Si4 Ta1 Ti3 (Pmmm, #47), Nb incorporated on the Ta sublattice (Nb(Ta)), 1 out of 4 | DFT (PBE) | mean density of states in a window of roughly ±0.4 eV centred on E_F: 0.611 states/eV per atom
Ta4CN2 (I4/mmm), O substituting for N, 25% O | LDA (VWN) | mean density of states in a window of roughly ±0.4 eV centred on E_F: 0.397 states/eV per atom
Al1 B2 Cr2 (Cmmm, #65), Cd incorporated on the Al sublattice (Cd(Al)), (100) biaxial strain ε_∥ = +1% (ordered-cell indexing), 1 of 5 sublattice sites | DFT (r2SCAN) | mean density of states in a window of roughly ±0.4 eV centred on E_F: 0.587 states/eV per atom
Ga4 Mn1 (Im-3m, #229) | DFT (PBE) | mean density of states in a window of roughly ±0.4 eV centred on E_F: 0.352 states/eV per atom | maximum site-projected spin moment: 1.209 Bohr magnetons [measured: ordered moment 0.8 μB (cubic PtHg4 type, for Mn, 1.5 K, neutron powder diffraction)]
C1 Ge4 Si3 (P3m1, #156) | optB86b-vdW | mean density of states in a window of roughly ±0.4 eV centred on E_F: 0.104 states/eV per atom
S1 Zr1 (Pmmn, #59), Hf incorporated on the Zr sublattice (Hf(Zr)), doped with 6.25% hafnium and biaxially strained by +1% in the (100) plane | DFT (PBE) | mean density of states in a window of roughly ±0.4 eV centred on E_F: 0.615 states/eV per atom
Cu3Sn2Bi (P-3m1), As substituting for Sn (site 1 of 2), 25% As | AM05 | mean density of states in a window of roughly ±0.4 eV centred on E_F: 0.398 states/eV per atom
Pt (Fm-3m, #225) | DFT-LDA (remark: doubtful) | mean density of states in a window of roughly ±0.4 eV centred on E_F: 1.465 states/eV per atom
CuCdHf2O6 (R3) | r2SCAN+rVV10 (remark: doubtful) | mean density of states in a window of roughly ±0.4 eV centred on E_F: 0.260 states/eV per atom | DOS spin polarization near E_F: -99.93 %
Co2 Fe1 Mn2 Ni7 (Pm, #6) | DFT (PBEsol) | mean density of states in a window of roughly ±0.4 eV centred on E_F: 1.125 states/eV per atom | DOS spin polarization near E_F: 3.63 % | maximum site-projected spin moment: 2.818 Bohr magnetons | energy relative to the composition-weighted average of Mn3Co2Ni7 and Fe3Co2Ni7 in their P2/m forms: 1.353 meV atom⁻¹
Ge1 Si1 Ti1 (Fdd2, #43), (100) slab, 6.1 Å slab | DFT (PBEsol) | mean density of states in a window of roughly ±0.4 eV centred on E_F: 0.786 states/eV per atom
Zr10AlGaSn6 (P-31m), Hf substituting for Zr (site 2 of 3), 10% Hf | r2SCAN+rVV10 | mean density of states in a window of roughly ±0.4 eV centred on E_F: 0.565 states/eV per atom